First-principles data

| compound | symmetry | system | method | remark | result | experiment |
|---|---|---|---|---|---|---|
| La2Ru2Al | P4/mbm | - | r2SCAN meta-GGA | - | E_f -0.30 eV atom⁻¹ | - |
| C2H4 on the Ca site of Ca-doped MgO(001) at an applied strain of −1% | - | - | CCSD(T) embedded in MP2 and periodic PBE-D3 | - | E_binding 0.326 eV | - |
| SnBr2F2 | P4/mmm | - | rev-vdW-DF2 | - | theoretical VBM–CBM gap 1.12 eV | - |
| SiC: 4H-SiC with 1 B, 2 C and 1 N added, and 1 Si removed, in charge state +1, structure 5a9776 | - | - | Our DFT code (PBEsol) | - | energy referenced to the starting point -0.07 eV | - |
| Cl1 Rb1 Sn2 Te2 | Pmn2_1 | - | HSE06 hybrid DFT | - | volume 35.5 Å3/atom | - |
| Si(111) with 1/3 ML each of H, OH and SH under +2% strain | - | - | DFT (PBEsol) | - | grafting energy (ΔE_graft) -0.333 eV per site | - |
| Cu2 P1 S4 Ta3 | P-6m2 | - | DFT-LDA | - | E_f -0.92 eV atom⁻¹ | - |
| fourfold vacancy beside Sn in polar HfO2 at Δμ(O) = −2 eV | - | - | VASP (HSE06 single points, Freysoldt) | Fermi level 2 eV below the conduction edge | energy of formation 3.27 eV | - |
| Cl6 Rb2 Si1 | Fm-3m | - | r2SCAN+rVV10 | - | ρ 2.97 g cm⁻³; ΔE vs. competing phases -9 meV atom⁻¹; E_coh 3.45 eV atom⁻¹ | - |
| iridium ditelluride | P-1 | - | r2SCAN meta-GGA | - | ρ 9.84 g cm⁻³; E_coh 4.20 eV atom⁻¹; DOS(EF) 0.279 per eV per atom | IrTe2 (P-3m1): density 10.3 g/cm³ (X-ray density) |
| cubic spinel AgIn5S8 | F-43m | - | HSE06 hybrid DFT | - | theoretical direct band gap 1.06 eV | - |
| Bi1 Ca5 Pd2 | I4/mcm | - | r2SCAN meta-GGA | - | net spin moment 0.00 μ_B/atom | - |
| Bi2 La1 Ni1 | P4/nmm | (0 0 1) slab, ISPIN = 1 | r2SCAN meta-GGA | - | surface formation energy 0.73 J m⁻² | - |
| GaAs, doped with 10^16.85 cm⁻³ Mg, grown at 580 °C with anion share 0.35 and 10^−1 bar of hydrogen, annealed at 550 °C | - | - | VASP (PBEsol with hybrid band edges) | an upper limit | base-10 logarithm of the compensating charge per cubic centimeter 12 | - |
| SrZrN2 | R-3m | - | r2SCAN, for its lowest face | - | surface energy 0.78 J m⁻²; surface IP 2.98 eV | - |
| Al4Ga29In3N36:Hg | - | - | HSE06 configuration-coordinate curves (equal parabolas), with PBE+U band edges corrected to HSE06 | - | energy barrier for hole capture 0.558 eV | - |
| Ge1 Ir1 Pt1 | Pnma | - | r2SCAN meta-GGA | - | volume 16.0 Å3/atom | - |
| Hf1 Ni2 Si2 | I4/mmm | - | r2SCAN meta-GGA | - | volume 13.3 Å3/atom | - |
| Au1 Pd1 Sr2 | P2_1/m | - | r2SCAN meta-GGA | - | ρ 7.01 g cm⁻³; ΔE vs. competing phases -14 meV atom⁻¹; E_coh 3.51 eV atom⁻¹; DOS(EF) 0.39 per eV per atom | - |
| H5 La1 Sr1 | P4/mmm | - | r2SCAN meta-GGA | - | ρ 4.10 g cm⁻³; ΔE vs. competing phases 57 meV atom⁻¹; E_coh 3.11 eV atom⁻¹; DOS(EF) 0.02 per eV per atom | - |
| 20 µm of 4H-C, doped to 4e15 cm⁻³ | - | - | Quantum ESPRESSO (PBE) | an upper limit | log10 of the tunneling current density at breakdown -20 A/cm² | - |
| thorium nitride fluoride | R-3m | - | an optimally tuned hybrid (PBE-based) | - | tuned amount of Fock exchange in the short range 17.2 %; spread Ω of the Wannier function used in the optimal tuning 2.70 Å² | - |
| sodium hexafluoroscandate | Fm-3m | (1 1 1) slab, same facet, different termination | r2SCAN meta-GGA | perhaps lowered by a distortion | surface formation energy 0.76 J m⁻² | - |
| CaSeO4 | I41/a | - | r2SCAN meta-GGA | - | net spin moment 0.00 μ_B/atom | - |
| magnesium thioaluminate | P2_1/m | - | r2SCAN meta-GGA | - | volume 21.0 Å3/atom | MgAl2S4 (Pnma): volume 19.10 Å³/atom (diffraction) |
| SiO2: α-quartz with 1 F and 2 H added, in charge state −1, structure 38e950 | - | - | r2SCAN meta-GGA | - | energy referenced to the starting point -1.92 eV | - |
| Rb2CdSiO4 | I-4 | - | r2SCAN meta-GGA | - | ρ 4.59 g cm⁻³; ΔE vs. competing phases 12 meV atom⁻¹; E_coh 4.51 eV atom⁻¹ | - |
| AlN: AlN with 1 C, 1 Sc and 3 H added, and 1 Al removed, structure c5de2c | - | - | Our DFT code (PBEsol) | - | energy referenced to the starting point -3.90 eV | - |
| La1 Se4 Th2 | Cmmm | - | r2SCAN meta-GGA | - | theoretical VBM–CBM gap 0.00 eV | - |
| 2H-WS2 | P63/mmc | - | r2SCAN+rVV10 | - | volume 19.7 Å3/atom | volume 17.68 Å³/atom (diffraction) |
| Li2Ba3HfSi3 | Pmmn | (001) surface | r2SCAN+rVV10 | - | surface formation energy 0.39 J m⁻² | - |
| as-grown Si:Ga (Ga concentration 10^20.42 cm⁻³, growth at 1200 °C) | - | - | VASP (PBEsol) | - | log₁₀ of the hole density in cm⁻³ 20.42; acceptor ionization energy EA 0.0362 eV; dopant supersaturation 0.0325 eV | - |